crystal & space group & case & functional & result & experiment \\
\hline
Li(H2SeO3)(HSeO3) & Pc & - & r2SCANh & calculated least direct gap 5.79 eV & optical gap = 4.9 eV (single crystal, 298 K, approximate value, optical absorption edge) \\
rhombohedral RbBO$_{2}$ & #167 & - & HSE06+D3 & calculated band gap 5.8 eV & - \\
zinc-blende GaN & F-43m & - & HSE06+D3 & TO phonon at Γ 568 cm⁻¹ & zone-centre TO phonon = 552 cm⁻¹ (zincblende) \\
tetragonal PbWO$_{4}$ & - & - & revTPSS & calculated least direct gap 3.41 eV & optical gap = 4.3 eV (exciton peak from polarized reflectivity) \\
tetragonal BaCuTeF & #129 & on the r2SCAN structure & r2SCAN0 & calculated least direct gap 2.83 eV & band gap = 2.3 eV \\
hexagonal ReB$_{2}$ & - & - & DFT-LDA & formation energy -0.5 eV/atom & - \\
orthorhombic KCN & #59 & - & rev-vdW-DF2 & isotropic shear modulus 6.09 GPa; isotropic Young's modulus 16.4 GPa; isotropic Poisson's ratio 0.345 & - \\
Tl$_{3}$AsS$_{4}$ fangite & - & on the r2SCAN+rVV10 structure & r2SCAN0 & calculated band gap 3.0 eV & band gap = 1.8 eV \\
tetragonal LuAg$_{2}$ & #139 & - & PET-OMat (a learned potential that was trained on PBE), at its own relaxed structure and not DFT's & volume 20 Å³/atom & - \\
FeOCl & Pmmn & - & r2SCAN+D4 & volume 16 Å³/atom & volume = 16.47 Å³/atom (diffraction) \\
alpha-VIr & #65 & - & revTPSS & lattice constant a 5.759 Å; lattice constant b 6.685 Å; lattice constant c 2.785 Å & a = 5.791, b = 6.756, c = 2.796 Å (diffraction, on the paper's own axes) \\
CdCl2-type NiCl2 & R-3m & - & DFT (PBEsol) & spin moment of Ni 1.44 μB & ordered moment = 2.11 μB (CdCl2 type, for Ni) \\